Within rev-vdW-DF2, S_Se in trigonal MoWSeTe₃ [#156] (1 in 4) is found to have a substitution energy of -0.38 eV.

Within LDA, the hexagonal VBC(11-20) surface [#187] (5.5 Å film) is found to have a surface energy of 2.14 J/m².

Within PBEsol, monoclinic In₂AlSc₉N₁₂ [#12] is found to have a formation energy of -1.62 eV per atom.

the trigonal Ga₃AsSb₂(11-20) surface [#156] (8.5 Å film) was studied in PBEsol, where its ionization potential equals 4.69 eV.

the orthorhombic AuLi₃S₂(010) surface [#72] (16.9 Å film) was studied in PET-OMAD-S (machine-learned potential), where its surface energy equals 0.59 J/m².

The (100) surface of ZrO2 [Pca21] (13.3 Å film) was studied in HSE06, where its electron affinity equals 3.13 eV. When ZrO2 (phase not stated) is measured, the electron affinity is 2.5 eV.

orthorhombic YLu₂N₃ [#71] was studied in HSE06, where its calculated smallest direct gap equals 1.603 eV.

Within BLYP, Cd_Bi in rhombohedral BiNaF₄ [#166] (1 in 4) is found to have a net spin moment of the cell of 1 μB and a largest spin moment on one atom of 0.079 μB.

Within PBEsol+D3(BJ), trigonal ZnHgS₂ [#156] is found to have a mean electron effective mass of 0.07 electron masses.

Within PBE, TaNbRu2 [P4/mmm] is found to have a formation energy of -0.28 eV per atom.

Within HSE06+D3(BJ), the (010) surface of MgZn3S3Se [Cm] (9.7 Å film) is found to have an electron affinity of 3.04 eV.

the Si(111) surface (15.7 Å film, hydrogen-capped) was studied in r2SCAN, where its ionization potential equals 4.86 eV.

Within PBEsol, the rutile MoO₂(001) surface [#136] (6.3 Å film) is found to have a mean distance to the nearest neighbour of 1.864 Å, a distance between the film's outermost nuclei of 4.640 Å and a shortest distance between two atoms of 1.846 Å.

Within RPBE, Ru_Ti in a sheet of Ti₂Cl₃Br₃ (1 in 8) (remark: doubtful) is found to have a work function of 5.00 eV.

Within PBE, neutral Geᵢ in trigonal GeBiSb₃Te₇ [#156] (36-atom cell, from the pure elements) (remark: doubtful: it includes the strain energy of another functional's geometry) is found to have a formation energy of 1.50 eV.

cubic SnSrO₃ [#221] was studied in PBE, where its volume equals 13.9 Å³ per atom. In the lab, SnSrO3 (Pnma) shows a volume of 13.07 Å³/atom (diffraction).